First-principles data

| formula | symmetry | system | measured | functional | calculated band gap [eV] |
|---|---|---|---|---|---|
| ceria (CeO2) | Fm-3m | +1% biaxial strain in the (111) plane | unstrained CeO2 (cubic, Fm-3m): band gap = 3.2 eV | LDA | 1.89 |
| Sn2CGe | Pmn21 | - | - | PW91 | 0.00 |
| SiSn | I-4m2 | - | - | WC | 0.00 |
| ZnSiN2 | R3m | - | - | PBEsol | 0.73 |
| Cu2InAlO4 | C2/m | -0.5% biaxial strain in the (001) plane | - | HSE06 | 2.35 |
| wolframite-type MgWO4 | P2/c | - | band gap = 4.06 eV (wolframite, monoclinic) | HSE06@PBE | 5.18 |
| InH2Cl | P6/mmm | - | - | PBE | 0.00 |
| InGa5P3As3 | P3m1 | - | - | GW (G0W0 from PBE) | 1.21 |
| BiSbTe3 | - | sheet, +1.5% biaxial strain in its plane | - | PBE+D3(BJ) | 0.69 |
| Sn2S3Se | Cm | - | - | PBE+D3(BJ) | 0.60 |
| tantalum pentoxide | Cmmm | +3% shear strain between [010] and [100] | Ta2O5 (phase not stated): band gap = 4.0 eV (n-type) | LDA | 2.13 |
| K3CrF6 | Fm-3m | - | - | AM05 | 2.22 |